Calculated properties

Nb-Ru-Mo compound NbRuMo$_4$ (Cmmm); r2SCAN meta-GGA; calculated E$_g$ 0.00 eV
Ti$_2$Fe$_2$Co$_2$AlGa (P-4m2); HSE06 hybrid DFT; calculated minimum direct band gap 1.233 eV
Fe-Pt-Ag compound Fe$_4$Pt$_3$Ag$_2$ (C2/m); EAM (force field); bulk modulus B 191 GPa
Na$_2$H$_4$InO$_4$I (P4/nmm); SCAN; CBM effective mass 0.39 m₀
B$_3$P$_2$As (Pmm2), P = 4 GPa; HSE06 hybrid DFT; calculated E$_g$ 1.88 eV
Pu-Pb compound PuPb (Cmmm); r2SCAN meta-GGA; calculated E$_g$ 0.00 eV
Mg$_4$Zn$_3$O$_7$ (magnesium zinc oxide) (R-3m), (0001) biaxial strain, ε = -3%; r2SCAN meta-GGA; cell volume per atom 9.1 Å³/atom
Mg-Ru-In compound MgRuIn (Amm2); DFT (PBEsol); cell volume per atom 16.8 Å³/atom
ZrNi$_2$Sb$_2$ (zirconium nickel antimonide) (I4/mmm); LAK; near-Fermi-level density of states (DOS, window half-width ≈ 0.2 eV) 0.525 states/eV per atom
Bi2GeO5 (Cmc21), -3% biaxial strain in the (001) plane; MACE-MPA-0 (machine-learned potential); cell volume per atom 14.6 Å³/atom [experimental value: unstrained Bi2GeO5 (Cmc21): volume 14.46 Å³/atom (diffraction)]
CaFeSb$_2$ (calcium iron antimonide) (P4/nmm); DFT (PBEsol); cell parameter a 4.268 Å; length of lattice vector c 9.953 Å; mass per unit volume 6.217 g/cm3; mean distance to the closest neighbouring atom 2.825 Å; shortest Ca–X distance (X in the first shell) 3.220 Å; distance from Ca to its farthest first-shell neighbor 3.284 Å
MgHF (Pmn2$_1$); r2SCAN meta-GGA; harmonic average of the effective mass of holes over crystal directions 1.335 m₀; median optical transition energy 9.702 eV